First-principles data

crystal & space group & system & functional & calculated smallest direct gap [eV] & experiment \\
\hline
monoclinic BaAl4Se7 & Pc, #7 & cell and ions relaxed in r2SCAN+rVV10 & mTASK & 4.23 & - \\
orthorhombic silicon diselenide & - & cell and ions relaxed in r2SCAN+rVV10 & HSE & 2.85 & - \\
half-Heusler TiPtSn & - & - & AM05 & 1.52 & - \\
pyromorphite (lead chlorophosphate) & - & - & HSE06+D3 & 4.81 & - \\
cubic Ca3Fe2Si3O12 & Ia-3d, #230 & - & HSEsol & 3.97 & - \\
KAsSe2 & Cc & - & LDA & 1.39 & - \\
RbBO2 & R-3c & - & B3LYP & 5.74 & - \\
GdScO3 & Pnma & on the r2SCAN structure & r2SCANh & 5.83 & - \\
O'3-NaNiO2 & C2/m & - & r2SCANh & 1.93 & - \\
orthorhombic calcium metaniobate (CaNb2O6) & Pbcn, #60 & r²SCAN-relaxed geometry & evGW0 & 6.20 & - \\
trigonal rubidium hexafluorozirconate (Rb2ZrF6) & P-3m1, #164 & - & LAK & 7.45 & - \\
monoclinic Ca5(BO3)3F & Cm, #8 & r²SCAN-relaxed geometry & r2SCAN0 & 7.10 & - \\
monoclinic Na2In2SiS6 & Cc, #9 & r²SCAN-relaxed geometry & an optimally tuned hybrid with spin-orbit coupling & 4.37 & band gap 3.27 eV (monoclinic) \\
Bi12TiO20 & I23 & on the r2SCAN structure & HSE06 with spin-orbit coupling & 3.49 & - \\
periclase (magnesia) & - & r²SCAN-relaxed geometry & TASK & 7.36 & band gap 7.8 eV \\
RbAuCl4 & C2/c & on the r2SCAN+rVV10 structure & PBE0 & 3.94 & - \\